DFT results

Ni1 Pd1 Se4 (space group P2/m) | PBEsol | density: 7.317 g/cm³ | mean distance to the nearest neighbour: 2.406 Å | lattice constant a: 4.714 Å | lattice constant b: 3.641 Å | lattice constant c: 6.360 Å | β of the conventional cell: 90.15 °
Ge1 Sc2 Se2 Te2, nanosheet, 2L, θ = 180°, Se atop Te | rev-vdW-DF2 | lattice constant a: 3.963 Å | mean distance to the nearest neighbour: 2.721 Å | height between the outermost atoms: 25.51 Å | spacing of the two layers' centres: 14.67 Å
Hf1 S1 Te1, nanosheet | PBE+D3(BJ) | formation energy: -1.14 eV per atom
Ge2SbScSe5, sheet, two layers, parallel, Se over Se | LDA | binding energy of the two layers: 0.118 J/m²
Bi1 Sb1 Se1 Te2, nanosheet, 2L, θ = 180°, Te atop Bi | LDA (remark: doubtful) | electron affinity: 5.29 eV
rock-salt BaSe | PBE | electron effective mass: 0.41 electron masses
Co1 Cu1 Fe4 Ni2 (space group P4/mmm), (2+2) SL | PBE | density: 8.376 g/cm³ | mean distance to the nearest neighbour: 2.515 Å | lattice constant a: 2.526 Å | lattice constant c: 28.80 Å | mean distance from Co to its 12 nearest neighbours: 2.515 Å | mean distance from Cu to its 12 nearest neighbours: 2.571 Å
FeMoCo3Pt3 (space group Pmm2), 2 + 2 superlattice | SevenNet-l3i5 (machine-learned potential) | volume: 13.3 Å³ per atom
ordered In<sub>0.5</sub>Ga<sub>0.5</sub>S<sub>0.5</sub>Se<sub>0.5</sub>, nanosheet, 2L, θ = 180°, Se atop Ga | r2SCAN+D3(BJ) (remark: doubtful) | electron affinity: 4.48 eV
Cd3 S2 Se2 Te2 Zn3 (space group Pm), (1+1) SL | PBE | electron effective mass: 0.08 electron masses
LiAu3 (space group P63/mmc) | PBEsol | calculated band gap: 0.00 eV
ordered KTa<sub>0.5</sub>Nb<sub>0.5</sub>O<sub>3</sub> (space group Fm-3m), (1+1) SL | PBE | volume: 13.1 Å³ per atom
S1 Se1 W1, nanosheet, two monolayers in the same orientation, sulfur above tungsten | PET-OMat-S+D3(BJ) (machine-learned potential) | binding energy of the two layers: 0.531 J/m²
S4 Sn1 Zr1 (space group C2/m) | LDA (remark: doubtful: it includes the strain energy of another functional's geometry) | formation energy: -1.03 eV per atom
Ni2SeS (space group P-3m1), 4 + 4 superlattice | PBE | density of states within about 0.4 eV of the Fermi level: 0.757 states/eV per atom
WSeTe, sheet | BLYP (remark: doubtful) | ionization energy: 5.13 eV
HfNbCN (space group R3m) | PBE | calculated band gap: 0.00 eV
Fe1 Mn1 Ni1 Pd1 (space group Pmmm) | PBEsol | density of states within about 0.4 eV of the Fermi level: 1.150 states/eV per atom | spin polarisation near the Fermi level: -19.62 % | largest spin moment on one atom: 3.256 μB
CuAu-ordered Al<sub>0.5</sub>Ga<sub>0.5</sub>N, (1+1) SL | PBE | volume: 11.4 Å³ per atom
Ga1 S3 Sc1, nanosheet | PBE+D3(BJ) | calculated smallest direct gap: 1.120 eV
As2 Cd2 Eu1 (space group P-3m1) | RPBE | magnetic moment: 1.40 μB per atom; vs expt.: saturation moment per atom 1.42 μB (trigonal layered, in a saturating field, 2 K, SQUID magnetisation)
ordered Si<sub>0.5</sub>Ge<sub>0.5</sub> (space group I-4m2), (3+3) SL | Tersoff (force field) | volume: 21.3 Å³ per atom
S2 Se2 Ta1 W1 (space group Pm) | r2SCAN+D3(BJ) | lattice constant a: 5.747 Å | lattice constant b: 3.317 Å | lattice constant c: 6.551 Å | density: 8.098 g/cm³ | mean distance to the nearest neighbour: 2.462 Å | β of the conventional cell: 105.5 °
Cl1 Li1 N1 Nb1 (space group P-6m2) | PET-MAD-S 1.6 (machine-learned potential) | formation energy: -1.06 eV per atom
ordered Sn<sub>0.25</sub>Ge<sub>0.75</sub>Te (space group Cm) | PET-OMat-S (machine-learned potential) | formation energy: -0.15 eV per atom
ordered In<sub>0.5</sub>Ga<sub>0.5</sub>Te, nanosheet | PBE+D3(BJ) | calculated band gap: 1.39 eV
Pb5 Se6 Sn1 (space group C2/m) | PBE (remark: doubtful: it includes the strain energy of another functional's geometry) | formation energy: -0.54 eV per atom
IrNiPtCu3 (space group P3m1), 1 + 1 superlattice | SevenNet-0 (machine-learned potential) | shear modulus (Hill average): 51.93 GPa | Young's modulus (Hill average): 142.3 GPa | elastic constant C11: 285.8 GPa | elastic constant C12: 190.4 GPa | elastic constant C13: 118.5 GPa | elastic constant C33: 241.9 GPa
ordered SnS<sub>1.5</sub>Te<sub>0.5</sub> (space group C2) | r²SCAN (remark: doubtful) | hole mass (harmonic mean over directions): 1.184 m_e
I2 Pb1, nanosheet, bilayer, one layer rotated by 180°, I directly above I | PET-OMAD-S+D3(BJ) (machine-learned potential) | binding energy of the two layers: 0.220 J/m²
Mo2SSeTe2 (space group P3m1) | r2SCAN+rVV10 (remark: doubtful: it includes the strain energy of another functional's geometry) | formation energy: -0.55 eV per atom
Cu1 Rb1 S2 (space group Cmcm) | PET-OMAD-S (machine-learned potential) | elastic Debye temperature: 144.3 K